First-principles data

With r2SCAN+rVV10, we obtain for Ag2PtS3 (space group #12) a volume of 20 A^3/atom.

Calculations on CsK4SbTe (space group P4/mmm) with HSE06+D3 yield a volume of 39 A^3/atom.

With HSE06 hybrid DFT, we obtain for Sc2GaSiSe4 (space group P-3m1) a volume of 26 A^3/atom.

With r2SCAN meta-GGA, we obtain for ZnSc4Ga2GeS12 (space group #4) a volume of 23 A^3/atom.

With r2SCAN+rVV10, we obtain for KSr2YTe4 (space group #65) a volume of 36 A^3/atom.

Calculations on Al8O7Cl8 (space group #11) with r2SCAN+rVV10 yield a volume of 15 A^3/atom.

Calculations on Zn2TiSnN4 (space group #31) with r2SCAN+rVV10 yield a volume of 13 A^3/atom.

Calculations on ScNbN2 (space group P63/mmc) with DFT (PBEsol) yield a volume of 11 A^3/atom.

With r2SCAN meta-GGA, we obtain for Fe3Pd13 (space group #38) a volume of 15 A^3/atom.

Calculations on Rb4Ag2H3I4F5 (space group #1) with r2SCAN+rVV10 yield a volume of 24 A^3/atom.

With r2SCAN+U, we obtain for Na15W4O20 (space group P-1) a volume of 12 A^3/atom.

With r2SCAN meta-GGA, we obtain for ErSi (space group #63) a volume of 21 A^3/atom. Measurements on it find a volume of 20.49 Å³/atom (diffraction).